DFT results

At the PET-MAD-S 1.6 (machine-learned potential) level, tetragonal AlIn2As3 (I-4m2) shows a bulk modulus of 61 GPa. According to MACE-MPA-0 (machine-learned potential), CoZn5O6 (Cm) (remark: not the ground state) has a bulk modulus of 131 GPa. At the DFT-PBEsol level, CaBe2N2 (P-3m1) shows a bulk modulus of 165 GPa. According to PET-OMat-S+D3(BJ) (machine-learned potential), ScSbSe3 (Pnma) has a bulk modulus of 52 GPa. At the DFT-PBEsol level, IrCu (P-6m2) shows a bulk modulus of 267 GPa. At the DFT-PBEsol level, rock-salt TiN shows a bulk modulus of 305 GPa. In the lab, it shows a bulk modulus of 292 GPa. According to RPBE, tetragonal ordered Cd0.5Hg0.5Se (P-4m2) has a bulk modulus of 40 GPa. At the MACE-MPA-0 (machine-learned potential) level, orthorhombic Al8Ni7Co (Pmmm) shows a bulk modulus of 173 GPa. At the DFT-PBEsol level, PbCa2F6 (P-3m1) shows a bulk modulus of 81 GPa. According to PET-MAD-S 1.6 (machine-learned potential), Ag3Sn (Pm-3m) has a bulk modulus of 71 GPa. According to PET-OMAD-S (machine-learned potential), rhombohedral MoTiN2 (R-3m) has a bulk modulus of 296 GPa. According to SevenNet-0+D3(BJ) (machine-learned potential), tetragonal ordered Hf0.5Zr0.5Ge0.5Si0.5O4 (I-4) has a bulk modulus of 228 GPa. According to DFT-PBE, wurtzite InN (P63mc) has a bulk modulus of 122 GPa. As measured, InN (P63mc) has a bulk modulus of 139 GPa (wurtzite, X-ray). At the PET-OMAD-S (machine-learned potential) level, hexagonal NbY (P-6m2) shows a bulk modulus of 84 GPa. At the SevenNet-0+D3(BJ) (machine-learned potential) level, monoclinic SnHfPb2O6 (C2/m) shows a bulk modulus of 161 GPa. At the DFT-PBE level, CuAl2 (Fm-3m) (on the lattice of AuAl2) shows a bulk modulus of 45 GPa. When unstrained CuAl2 (I4/mcm) is measured, the bulk modulus is 117 GPa (powder, equation of state fit).